Simulation summary

crystal; space group; theory; result; measured
CsLa2CuTeSe3; No. 63; HSE06; "calculated direct band gap 2.04 eV; calculated E_g (with SOC) 1.86 eV"; -
YV3O9; C2/c; HSE06; "calculated direct band gap 4.31 eV; calculated E_g (with SOC) 4.28 eV"; -
BaLu2Te4; No. 62; HSE06; "calculated direct band gap 1.33 eV; calculated E_g (with SOC) 1.07 eV"; -
LiVMoO6; No. 11; HSE06; "calculated direct band gap 4.16 eV; calculated E_g (with SOC) 4.08 eV"; -
Lu2ZnSe4; No. 227; HSE06; "calculated direct band gap 1.11 eV; calculated E_g (with SOC) 0.94 eV"; -
BaHgSe2; No. 62; r²SCAN+rVV10; calculated direct band gap 1.14 eV; BaHgSe2 (Pmc21): band gap 1.56 eV (optical diffuse reflectance spectroscopy)
Bi2In3O4F7; P2/c; HSE06; calculated direct band gap 3.74 eV; -
Sr5GdYAl(BO3)6; P1; HSE06; calculated direct band gap 2.08 eV; -